DFT results

Hf3VCN3 (Amm2) (+3% shear strain between [010] and [001]) was studied in PBE+rVV10L, where its net magnetic moment μ equals 0.12 μB per atom.
Within PBEsol, CdNi2O4 (Fd-3m) (under biaxial strain of +0.75% in the (110) plane) is found to have a net magnetic moment μ of 0.28 μB per atom.
Ba2Mn2Sb2O (P6_3/mmc) was studied in HSEsol (remark: not the ground state), where its net magnetic moment μ equals 1.43 μB per atom.
A two-dimensional structure of HfVS4 (in-plane εxx = εyy = +1%) was studied in RPBE, where its net magnetic moment μ equals 0.17 μB per atom.
Within LDA, Mo3Co (Pm-3n) (fixed Mo3Ir cell) is found to have a net magnetic moment μ of 0.27 μB per atom.
Within PBE, LaFe3B (Imma) is found to have a net magnetic moment μ of 1.00 μB per atom.
Within PBEsol, Sn2HfRuO6 (C2/m) is found to have a net magnetic moment μ of 0.19 μB per atom.
Within r²SCAN, SrNi2Ta2O7 (I4/mmm) is found to have a net magnetic moment μ of 0.18 μB per atom.
VMoS2Se2 (P-6m2) was studied in PBE, where its net magnetic moment μ equals 0.15 μB per atom.
SrTi3O6 (R32) was studied in PBE, where its net magnetic moment μ equals 0.20 μB per atom.
CrPCl (P3m1) was studied in rev-vdW-DF2, where its net magnetic moment μ equals 0.67 μB per atom.
Within PBE, WCrO4 (Immm) ([001]–[010] shear strain: +3%) is found to have a net magnetic moment μ of 0.00 μB per atom.
Within PBE, Cr3Fe2NiC (Fd-3m) is found to have a net magnetic moment μ of 0.42 μB per atom.
Experiment gives Fe1.5Co1.5Si (alloy, Fm-3m) a saturation moment per atom of 1.405 μB (1.8 K, SQUID magnetometry). Fe3Co3Si2 (R3m) was studied in MS2, where its net magnetic moment μ equals 1.38 μB per atom.
MnCoPd3Ni3 (P4mm) (+2% [001] uniaxial strain, lateral dimensions fixed) was studied in PBE, where its net magnetic moment μ equals 1.05 μB per atom.
Within WC, HfZrCrN3 (I4mm) is found to have a net magnetic moment μ of 0.45 μB per atom.
FeO (I-4m2) (at 3 GPa) was studied in revPBE, where its net magnetic moment μ equals 0.00 μB per atom.
Mn2ZnS3 (Immm) (+4.5% [001] uniaxial strain, lateral dimensions fixed) was studied in LDA (remark: not the ground state), where its net magnetic moment μ equals 1.45 μB per atom.
Within revPBE, ordered CoGe0.25Si0.75 (Pm) is found to have a net magnetic moment μ of 0.18 μB per atom.
BiPCr2O6 (R3) was studied in r²SCAN (remark: not the ground state), where its net magnetic moment μ equals 0.60 μB per atom.
Cr2SbFeO6 (R3) was studied in r²SCAN, where its net magnetic moment μ equals 0.97 μB per atom.
K2NiF4-type Sr2VO4 (under biaxial strain of +0.75% in the (110) plane) was studied in SCAN, where its net magnetic moment μ equals 0.14 μB per atom.
Within PBE, MnFe3Ni4 (I4/mmm) (uniaxially strained by +1% along [001]) is found to have a net magnetic moment μ of 1.65 μB per atom.
Within PBEsol, MnNiP (Pnma) is found to have a net magnetic moment μ of 0.64 μB per atom.